Compound	Symmetry	Case	Method	Remark	Result	lab value
trigonal HgKLiS2	P3m1, No. 156	-	at 0 K, r²SCAN+rVV10	-	largest linear electro-optic coefficient at constant strain 14.90 pm/V; largest n³r at constant strain 188.6 pm/V; clamped n³r/ε in the optimal direction (ε parallel to the applied field) 14.86 pm/V	-
rhombohedral IO3Rb	R3m, No. 160	-	r²SCAN, for one domain at 0 K	-	magnitude of the longitudinal piezoelectric coefficient d33 along c 24.0 pC/N	-
LiMgI3	R3	-	time-dependent LDA	-	position of the main maximum of −Im(1/ε) in TD-DFT 15.6 eV	-
trigonal As2Au2Th	P-3m1, No. 164	-	hybrid DFT (HSE06)	-	computed smallest direct gap 0.53 eV; mass per unit volume 11.44 g/cc	-
Ti2Ag3O	P-3m1	-	the learned potential PET-MAD, at its own relaxed structure and not DFT's	-	equilibrium volume predicted by a machine-learned interatomic potential 14.94 A^3/atom; MLIP formation energy (MLIP-relaxed structures) -0.883 eV/atom; machine-learned force field energy above the hull of competing phases at MLFF-optimised geometries 111 meV per atom	-
monoclinic BCdLiS3	Cc, No. 9	-	DFT (r2SCAN)	-	ΔHf -0.84 eV/atom	-
rhombohedral Cl2HK4	R-3m, No. 166	-	r²SCAN, for the best-conducting or the mean polarisation	-	photon energy at which the imaginary part of the interband dielectric function reaches 1 (highest-conductivity polarization or polarization average) 4.87 eV; lowest plasmon energy for the electric field along the most conductive direction or averaged over directions 1.52 eV	-
tetragonal B2Mg2Rh5Zn	P4/mbm, No. 127	-	DFT (r2SCAN)	-	cell volume per atom 12.7 A^3/atom	-
rhombohedral ClFN2Th2	R3m, No. 160	-	hybrid DFT (HSE06)	-	ΔHf -2.60 eV/atom	-
tetragonal BrLuO	P4/nmm, No. 129	-	optB86b-vdW	-	computed bandgap energy 4.11 eV	-
CaPb3Br8	Pm-3m	-	r²SCAN+rVV10	-	computed bandgap energy 3.05 eV	-
tetragonal CaGa2Pt2	I4/mmm, No. 139	wavelength: 633, thickness: 10	DFT (PBEsol)	-	minimum plasma energy over polarizations 4.91 eV; ωp,mid/ωp,max (principal values) 1; reflectance (633 nm) 73 %; LSPR quality factor −ε′/ε″ (λ = 633 nm) 1.26; color coordinate L* 83; a* 6	-
BaCr2O7	C2/c	-	DFT (r2SCAN)	-	electronic part of the relative permittivity (εel) 3.32; lowest optical phonon frequency ω_opt(Γ) 21 cm^-1; ω_max(Γ) with LO–TO splitting 1061 cm^-1	-
ThZr3Se6	C2/m	-	r²SCAN+rVV10	-	cell volume per atom 25.2 A^3/atom	-
trigonal O6PbSiTe	P312, No. 149	-	hybrid DFT (HSE06)	-	computed bandgap energy 3.83 eV	-
rhombohedral ISbTe	R3m, No. 160	-	HSE06+D3	without LO-TO splitting	ω_max(Γ) 194 cm^-1	-
monoclinic P2SbSe6Tl	P21, No. 4	-	r²SCAN+rVV10	-	cell volume per atom 26.8 A^3/atom	-
rhombohedral CoInO3	R3c, No. 161	-	r²SCAN+U	-	ΔHf -1.47 eV/atom	-
β-INZr	-	-	r²SCAN+rVV10	-	cell volume per atom 21.1 A^3/atom	-
orthorhombic CsCu2RbSe2	Amm2, No. 38	-	hybrid DFT (HSE06)	-	computed smallest direct gap 2.54 eV	-
defect chalcopyrite CdIn2Te4	-	-	DFT (r2SCAN)	-	cell volume per atom 36.4 A^3/atom	volume 34.10 Å³/atom (diffraction)
hexagonal HfSZr2	P-6m2, No. 187	-	PBEsol, at 300 K with vibrations	-	V(300 K) from PBEsol including phonons 20.34 A^3/atom	-
tetragonal Cu3I4In3Te4	P-4, No. 81	-	r²SCAN+rVV10	-	electron effective mass 0.17 m_e	-
LiIrSn	Cmcm	-	DFT (r2SCAN)	-	total magnetic moment per atom 0.00 Bohr magnetons per atom	-
monoclinic Cl2NbS2	C2/m, No. 12	-	r²SCAN+D3	-	cell volume per atom 21.6 A^3/atom	volume 21.75 Å³/atom (diffraction)
Cu3VO4	Cm	-	hybrid DFT (HSE06)	-	computed bandgap energy 1.82 eV	Cu3VO4 (I-42m): optical gap 1.17 eV (roughly, at an unstated temperature, by diffuse reflectance, on a powder)
monoclinic As2S17Zn14	Cm, No. 8	-	r²SCAN+rVV10	-	ΔHf -0.82 eV/atom	-
monoclinic Cl4IrNbO2	Cm, No. 8	-	r²SCAN+rVV10	-	mass per unit volume 5.00 g/cc; atomisation energy per atom 4.62 eV/atom	-
tetragonal AsCaPd	I41md, No. 109	wavelength: 633, thickness: 10	DFT (PBEsol)	-	minimum plasma energy over polarizations 3.46 eV; reflectance (633 nm) 48 %; LSPR quality factor −ε′/ε″ (λ = 633 nm) 0.19; color coordinate L* 74; a* 2; b* 3	-
monoclinic BLi4N5	P2/m, No. 10	-	DFT (r2SCAN)	without LO-TO splitting	ω_max(Γ) 2173 cm^-1	-
orthorhombic SSe2Y	Cmcm, No. 63	-	r²SCAN+rVV10	-	ΔHf -1.48 eV/atom	-
monoclinic Cu2MgSe4Th	Pm, No. 6	-	DFT (r2SCAN)	-	ΔHf -1.12 eV/atom	-